| crystal | symmetry | system | theory | remark | result | experimental value |
|---|---|---|---|---|---|---|
| NiCo2Cd3 | P4/mmm | on the lattice of NiCo2Al3 | HSE06 hybrid DFT | - | density of states within about 0.2 eV of the Fermi level 0.354 states/eV per atom; spin polarisation near the Fermi level -22.30 %; largest spin moment on one atom 1.455 μB | - |
| Sr2Ca4P3At3 | C2/m | - | WC | doubtful: it includes the strain energy of another functional's geometry | formation energy -1.4 eV/atom | - |
| LiMgBN2 | I-4m2 | - | DFT (PBEsol) | - | computed band gap 2.5 eV | - |
| Sc3SeP2 | Immm | - | r2SCAN meta-GGA | - | volume 19 Å³/atom | - |
| Ru3GeSi2 | P4/mmm | - | PET-MAD-S 1.6 (machine-learned potential) | - | bulk modulus 218 GPa | - |
| CsMgBiBr6 | P312 | - | SOGGA | - | static dielectric constant 8 | - |
| Sb3AlAs4 | P3m1 | - | r2SCAN meta-GGA | doubtful: it relaxed to a cell whose proportions differ from the given one's by over 8% | formation energy 0.0 eV/atom | - |
| BaCdO2 | P3_121 | - | WC | - | computed smallest direct gap 1.687 eV | - |
| In2GaNAs2 | I-4m2 | - | r2SCAN meta-GGA | - | formation energy -0.2 eV/atom | - |
| CdBe4S2Se3 | Imm2 | -3% strain applied along the [010] axis | DFT (PBEsol) | - | lowest optical phonon at the zone centre (negative if imaginary) 47.26 cm⁻¹; mean electronic relative permittivity 6.325; long-wavelength refractive index (mean over directions) 2.515 | - |
| wolframite-type InVO4 | P2/c | - | r²SCANh | - | computed band gap 2.8 eV | - |
| Li3PSe4 | Pmn2_1 | - | DFT (PBEsol) | - | static dielectric constant 7 | - |
| gamma''-NbNi3 | I4/mmm | +1% strain applied along the [001] axis | PET-OMat-S (machine-learned potential) | - | volume 12 Å³/atom | unstrained NbNi3 (I4/mmm): volume = 12.14 Å³/atom (diffraction) |
| ZrNbAs | I4/mmm | (001) biaxial strain, ε = +1.6% | optB88-vdW | without LO-TO splitting | highest zone-center phonon frequency 254 cm-1 | - |
| GeSi3 | Fmm2 | - | DFT (PBEsol) | - | bulk modulus 80 GPa | - |
| Zr2NbB6 | P6/mmm | - | MS1 | - | density of states within about 0.2 eV of the Fermi level 0.215 states/eV per atom | - |